HSE06@PBE gives cubic Cs1 I1 (Fm-3m) a computed smallest direct gap of 4.942 eV. In the lab, Cs1 I1 (Pm-3m) shows a band gap of 6.37 eV.
AM05 predicts that MoZrN2 (P4/mmm) (on the lattice of HfZrN2) has a density of states within about 0.2 eV of the Fermi level of 0.702 states/eV per atom and a mean Fermi velocity of 4.845 10⁵ m/s.
DFT (PBE) gives rhombohedral As5 La1 Y4 (R-3m) a volume of 26 Å³ per atom.
DFT (PBE) predicts that tetragonal Hf1 O8 Ti2 Zr1 (I-4) has a hole mass (harmonic mean over directions) of 1.808 m_e.
PET-OMat-S (machine-learned potential) predicts that Bi3Sb2Te5 (R-3m) has a volume of 32 Å³ per atom.
PET-OMat-S (machine-learned potential) predicts that Ta2O5 (Pmm2) (-0.5% uniaxial strain along [001]) has an energy relative to the unstrained cell of 0.305 meV/atom and a uniaxial stress, positive in tension of -1.487 GPa.
DFT (PBE) gives monoclinic Nb1 O4 Ru1 (P2_1/c) (external pressure of 4 GPa) a volume of 10 Å³ per atom.
CHGNet 0.3.0 (machine-learned potential) predicts that cubic CsPbBr3 (Pm-3m) (+2.4% uniaxial strain along [110]) has a volume of 44 Å³ per atom. Experimentally, unstrained CsPbBr3 (Pm-3m) has a volume of 40.45 Å³/atom (diffraction).
DFT (PBE) gives monoclinic Cl2 H4 Mg1 O2 (C2/m) (sheared by +3.38% between the [001] and [010] axes) a static permittivity of 5.
DFT (PBE) predicts that monoclinic Ge2 Hf1 Si2 Ti1 (C2) (uniaxial strain ε = -0.8% along [001]) has a density of states within about 0.2 eV of the Fermi level of 0.349 states/eV per atom, an energy relative to the unstrained cell of 0.938 meV/atom and a uniaxial stress, positive in tension of -2.204 GPa.
DFT (PBE) predicts that rhombohedral Hf1 O6 Pb2 Zr1 (R3m) has a density of 8.734 g/cm³, a mean distance to the nearest neighbour of 2.126 Å, a lattice constant a of 5.906 Å and a lattice constant c of 14.73 Å.
GLLB-SC predicts that a sheet of GeSb2SeTe3 (+1.2% uniaxial strain in its plane, at right angles to a shortest lattice vector) has a computed band gap of 1.1 eV.
DFT (PBEsol) gives tetragonal Nb1 O6 Sr2 Ti1 (P4/mmm) (sheared by +0.75% between the [110] and [001] axes) a mean distance to the nearest neighbour of 2.137 Å, a shortest distance from Sr to its first shell of neighbours of 2.791 Å and a longest distance from Sr to its first shell of neighbours of 2.812 Å.
DFT (PBEsol) gives orthorhombic Lu1 O4 Ta1 (Cmmm) (remark: doubtful) a mean electron mass of 0.87 electron masses.
DFT (PBEsol) predicts that rhombohedral Bi1 O6 Sr2 Ta1 (R-3) has a lowest optical phonon at the zone centre (negative if imaginary) of 46.66 cm⁻¹, a mean electronic relative permittivity of 5.533, a long-wavelength refractive index (mean over directions) of 2.352 and a birefringence (extraordinary less ordinary index) of -0.040.
DFT (PBE) gives hexagonal C3 Si2 Ti1 (P6_3mc) an energy of formation of -0.2 eV per atom.
hybrid DFT (HSE06) gives hexagonal Se4 V1 W1 (P-6m2) a largest spin moment on one atom of 1.282 μB.
PET-OMat-S (machine-learned potential) gives Hf2TiN3 (Immm) (+1.6% biaxial strain in the (001) plane, other dimensions held) an energy relative to the unstrained cell of 10.25 meV/atom and a mean in-plane stress, positive in tension of 8.889 GPa.
DFT (r2SCAN) gives monoclinic Co1 Ge1 Ni1 Si1 (Pm) (remark: doubtful: it includes the strain energy of another functional's geometry) an energy of formation of -0.3 eV per atom.
hybrid DFT (HSE06) gives tetragonal O6 Sn1 Sr2 Zr1 (I4/m) (biaxial ε∥ = +1%, (110) plane) a computed band gap of 5.8 eV.
DFT (r2SCAN) predicts that L12 ScPt3 (Pm-3m) (remark: doubtful: it includes the strain energy of another functional's geometry) has an energy of formation of -1.1 eV per atom. As measured, it has a formation enthalpy of -380 kJ/mol.
DFT (LDA) predicts that orthorhombic Ba1 Cd2 S3 (Cmmm) (external pressure of 2 GPa) has a density of states within about 0.2 eV of the Fermi level of 0.146 states/eV per atom.
LAK gives tetragonal Fe1 Ni3 (I4/mmm) a net moment of 1.3 μB per atom. Experiment gives Fe1 Ni3 (Pm-3m) a saturation moment per atom of 1.183 μB (magnetic induction).
PET-OMat-S (machine-learned potential) gives Ti2NbTa2C5 (R3m) a volume of 11 Å³ per atom.
PBE+D3(BJ) predicts that trigonal Mo2 S7 Te1 V2 (P3m1) has an energy of formation of -0.9 eV per atom.
DFT (PBE) predicts that tetragonal Cd1 Cu2 Te4 Ti1 (I-42m) (uniaxial strain ε = -1% along [110]) has a volume of 30 Å³ per atom.
PBE+D3(BJ) predicts that trigonal Bi1 C2 Ta1 (P3m1) has a lattice constant a of 3.585 Å, a lattice constant c of 18.70 Å, a density of 9.907 g/cm³ and a mean distance to the nearest neighbour of 2.170 Å.
DFT (r2SCAN) gives tetragonal Ge3 Si1 (P-4m2) a shear modulus (Hill average) of 59.16 GPa, a Young's modulus (Hill average) of 141.6 GPa, an elastic constant C11 of 164.9 GPa, an elastic constant C12 of 20.53 GPa and an elastic constant C13 of 47.80 GPa.
DFT (LDA) gives tetragonal Al1 La1 O3 (I4/mcm) (remark: doubtful: it includes the strain energy of another functional's geometry) an energy relative to the Cmcm structure of -109.4 meV/atom.
DFT (r2SCAN) predicts that monoclinic Ge2 O8 Ti1 Zr1 (P2) (biaxial ε∥ = -0.75%, (001) plane) has a computed band gap of 3.0 eV.
DFT (PBE) predicts that K2Ag2GeSe4 (Fddd) (remark: doubtful) has a static permittivity of 13.
DFT (r2SCAN) predicts that a two-dimensional crystal of S2 Zr1 (under an in-plane biaxial strain of +2%) has an ionization potential of 6.9 eV.